First-principles data

| Formula | Space group | experiment | Method | Result |
|---|---|---|---|---|
| zinc-blende CdTe | F-43m | volume = 34.01 Å³/atom (diffraction) | PBE | volume 36.5 Å³/atom |
| ZnCdTe2 | P-4m2 | - | GLLB-SC | calculated VBM–CBM gap 1.60 eV |
| SnAuY | P6₃mc | - | PBE | E_f -0.84 eV atom⁻¹ |
| CdZn3S4 | Cm | - | PBEsol | E_f -0.74 eV atom⁻¹ |